DFT results

[r²SCAN] 1T-TaS2 in P-3m1, sheet, 1 layer: density of states within about 0.2 eV of the Fermi energy = 0.470 states/eV per atom
[GGA-PBEsol] ZrTiSi₄ in Amm2, (010) surface, d_slab = 7.2 Å: γ_surf = 2.14 J m⁻²
[GGA-PBE] Sc5Al2N7 in R-3m, O substituting for N (site 4 of 4), 14.3% O: mean distance between the dopant and its 6 nearest neighbours = 2.281 Å, relative change in volume per atom = 3.179 %
[HSE06@PBE] α-germanium(II) sulfide, 2D sheet, layer count 2: conduction band minimum below the vacuum level = 3.18 eV; vs measured: GeS (Pnma): electron affinity 4.11 eV (photoemission ionisation energy minus band gap)
[GGA-PBEsol] ZrTiN2 in R-3m, W substituting for Zr, 25% W: density of states within about 0.4 eV of the Fermi energy = 0.410 states/eV per atom
[GGA-PBEsol] Hf2Ti2AuZn in Cm: average distance d_avg from Hf to the 12 nearest atoms = 2.989 Å, average distance d_avg from Ti to the 12 nearest atoms = 2.926 Å
[GGA-PBE] NbFeSb in F-43m, (110) surface, 8.4 Å film (remark: doubtful): mean nearest-neighbour distance = 2.451 Å, film thickness (nucleus to nucleus) = 6.720 Å, minimum atomic pair distance r_min = 2.351 Å
[DFT-LDA] W₂CoB₂ in Immm, (100) surface, d_slab = 6.3 Å (remark: doubtful: it includes the strain energy of another functional's geometry): γ_surf = 4.35 J m⁻²
[GGA-PBEsol] cubic cadmium(II) selenide in F4̄3m, (110) surface, d_slab = 8.7 Å: calculated E_g = 1.33 eV; vs measured: bulk CdSe (sphalerite, F-43m): band gap 1.7 eV (300 K, direct)
[PET-MAD-S 1.6 (machine-learned potential)] WC-type niobium(III) nitride, (112̄0) surface, d_slab = 5.9 Å: γ_surf = 3.23 J m⁻²
[DFT-LDA] Cd3Hg2Se5 in I-4m2, (100) surface, 6.5 Å film: conduction band minimum below the vacuum level = 4.49 eV
[PBE+D3(BJ)] ZrSeTe in P3m1, V_{Zr}⁰, 27-atom host supercell, chemical potentials taken from the elemental phases: defect formation energy = 5.14 eV
[r²SCAN] Al₂GaBNP₃ in Amm2, Si_{N}, 1 out of 4 (remark: doubtful: it includes the strain energy of another functional's geometry): substitution energy = 3.41 eV
[rev-vdW-DF2] WMoO₆ in Pm, 2D sheet, 1-layer-thick film (remark: doubtful): conduction band minimum below the vacuum level = 7.24 eV
[GGA-PBEsol] SiGe in C2/c: density of states within about 0.2 eV of the Fermi energy = 0.162 states/eV per atom
[GGA-PBE] Zr₃Ga₂ in P4/mbm: density of states within about 0.2 eV of the Fermi energy = 1.070 states/eV per atom